{"formula": "Cd3SSe2", "sg": "P-3m1", "xc": "MACE-MPA-0 (machine-learned potential)", "volume [Å³ per atom]": 22.7}
{"formula": "cotunnite-type plumbous fluoride", "xc": "PBE", "volume [Å³ per atom]": 16.9, "measured": "volume = 15.91 Å³/atom (diffraction)"}
{"formula": "Sr2TeS", "sg": "P4/mmm", "xc": "MACE-MPA-0 (machine-learned potential)", "volume [Å³ per atom]": 33.2}
{"formula": "Sn2GeSe6", "sg": "C2/m", "xc": "PBE+D3(BJ)", "volume [Å³ per atom]": 24.4}
{"formula": "CaCoSi2O6", "sg": "C2/c", "xc": "PET-OMat-S (machine-learned potential)", "volume [Å³ per atom]": 11.5, "measured": "volume = 11.09 Å³/atom (diffraction)"}
{"formula": "Y2Ni2BiSb", "sg": "R3m", "xc": "PBE", "volume [Å³ per atom]": 22.1}
{"formula": "Al2InGaAs2Sb2", "sg": "Pmm2", "xc": "PET-MAD-S 1.6 (machine-learned potential)", "volume [Å³ per atom]": 27.3}
{"formula": "bcc elemental iron", "sg": "Im-3m", "xc": "MEAM (force field)", "volume [Å³ per atom]": 11.7, "measured": "volume = 11.73 Å³/atom (diffraction)"}
{"formula": "Sb2STe2", "sg": "R3m", "xc": "r²SCAN+rVV10", "volume [Å³ per atom]": 29.6}
{"formula": "zirconium titanate", "sg": "I4_1/a", "xc": "rigid-ion Morse (force field)", "volume [Å³ per atom]": 11.0}
{"formula": "diantimony trisulfide", "sg": "C2/m", "xc": "SevenNet-0+D3(BJ) (machine-learned potential)", "volume [Å³ per atom]": 23.1, "measured": "Sb2S3 (Pnma): volume = 24.41 Å³/atom (diffraction)"}
{"formula": "PtTe", "sg": "R-3m", "xc": "rev-vdW-DF2", "volume [Å³ per atom]": 23.2, "measured": "volume = 22.65 Å³/atom (diffraction)"}
{"formula": "Ga3AlAs4", "sg": "Cm", "xc": "MACE-MPA-0 (machine-learned potential)", "volume [Å³ per atom]": 23.6}
{"formula": "Cr2Tl", "sg": "I4/mmm", "xc": "SevenNet-l3i5 (machine-learned potential)", "volume [Å³ per atom]": 13.5}
{"formula": "In4As3Sb", "sg": "P-43m", "xc": "PBEsol", "volume [Å³ per atom]": 29.8}
{"formula": "InGa2Al2Sb2As3", "sg": "Cm", "xc": "SevenNet-l3i5 (machine-learned potential)", "volume [Å³ per atom]": 27.3}